| Compound | Symmetry | System | Method | Remark | Result | experimental value |
|---|---|---|---|---|---|---|
| LiMnO2 | P2/c | at 6 GPa | TPSS | - | highest spin moment of any atom 3.090 μ_B | LiMnO2 (Pmmn) at ambient pressure: ordered moment 3.69 μB (for Mn, 11 K, neutron powder diffraction) |
| InBN2 | R3m | - | rSCAN | - | calculated minimum direct band gap 1.168 eV | - |
| BaNiC2O6 | C2/m | - | r2SCAN meta-GGA | - | highest spin moment of any atom 1.730 μ_B | - |
| Li2NdIn | Fm-3m | - | PET-OMat-S (machine-learned potential) | not the ground state | average volume per atom 21.5 A^3/atom | - |
| Sc7GaN8 | P-6m2 | - | DFT (PBEsol) | - | ρ 3.982 g/cc; average nearest-neighbor distance 2.118 Å; a 3.668 Å; length of lattice vector c 17.77 Å; average nearest-neighbor distance at the 4-coordinate Sc site 2.141 Å | - |
| W3MoGeSi7 | Cm | under biaxial strain of +2.4% in the (001) plane, other dimensions fixed | r2SCAN meta-GGA | doubtful | strain energy per atom 26.52 meV per atom | - |
| ErHf | P-6m2 | - | r2SCAN+D3(BJ) | - | density of electronic states g(E) within roughly 0.2 eV on either side of the Fermi level 3.022 states/eV per atom; average vF 1.310 10⁵ m/s; spin polarization P close to the Fermi level -57.87 %; highest spin moment of any atom 2.811 μ_B | - |
| PbHgSeTe | R3m | - | MACE-MPA-0 (machine-learned potential) | - | average volume per atom 31.1 A^3/atom | - |
| AgCuPdSn | F-43m | - | MACE-MPA-0 (machine-learned potential) | - | formation energy per atom -0.14 eV per atom | - |
| Lu4NiGa12 | Im-3m | - | DFT (PBE) | - | magnetic moment 0.00 Bohr magnetons per atom | - |
| FeCSe3 | R-3c | - | DFT (PBEsol) | - | density of electronic states g(E) within roughly 0.2 eV on either side of the Fermi level 0.488 states/eV per atom; spin polarization P close to the Fermi level 4.88 %; highest spin moment of any atom 1.381 μ_B | - |
| fcc Mo | - | - | DFT (PBE) | - | ρ 9.966 g/cc; average nearest-neighbor distance 2.828 Å; a 3.999 Å; average nearest-neighbor distance at the 12-coordinate Mo site 2.828 Å | Mo (Im-3m): density 10.22 g/cm³ (at STP) |